## FeNi5 in P-3m1, +1.2% uniaxial strain along [0001]
DFT-PBE results
net magnetization: 0.95 μB/atom

## hexagonal Ti3Fe3Sn2 in No. 187, constrained to the Mn3Fe3Sn2 lattice
vdW-DF-C09 results
net magnetization: 0.34 μB/atom

## hexagonal DyY in No. 187
revPBE results
net magnetization: 2.25 μB/atom

## orthorhombic Hf3VCN3 in No. 38
DFT-PBE results
net magnetization: 0.12 μB/atom

## rhombohedral NaTiNBr in No. 160
DFT-PBE results
net magnetization: 0.24 μB/atom

## tetragonal MnFe2Al in No. 139, +1.5% (100) biaxial strain
DFT-r2SCAN results
net magnetization: 0.97 μB/atom
experimental value: unstrained MnFe2Al (Fm-3m): saturation moment per atom = 0.395 μB (magnetization)

## tetragonal Pb2RuNbO6 in No. 87
DFT-PBEsol results
net magnetization: 0.10 μB/atom

## orthorhombic Cr2SeTe in No. 38, -1.5% (100) biaxial strain
DFT-PBEsol results
net magnetization: 0.00 μB/atom

## monoclinic Be3Mn5Co4O16 in No. 5
PBE+U results
net magnetization: 0.18 μB/atom

## hexagonal FeCo9 in No. 187, at p = 6 GPa
DFT-PBEsol results
net magnetization: 1.64 μB/atom

## orthorhombic CdFeNiO4 in No. 63
DFT-r2SCAN results
net magnetization: 0.29 μB/atom

## rhombohedral RuCoNi2 in No. 166, constrained to the FeCoNi2 lattice
DFT-PBEsol results
net magnetization: 0.58 μB/atom

## hexagonal Lu3Eu2Si3 in No. 193
PBE+U results
net magnetization: 1.80 μB/atom

## rhombohedral MgNiFe4O8 in No. 160
DFT-PBEsol results
remark: not the ground state; doubtful: the cell isn't fully relaxed
net magnetization: 0.58 μB/atom
experimental value: MgNiFe4O8 (alloy, Fd-3m): saturation moment per atom = 0.2132 μB (nanostructure, 5 K, SQUID saturation magnetization)

## hexagonal FeNbS2Se2 in No. 187
optB86b-vdW results
net magnetization: 0.24 μB/atom

## Ruddlesden–Popper Sr2FeO3F, +1% (001) biaxial strain
DFT-PBEsol results
net magnetization: 0.63 μB/atom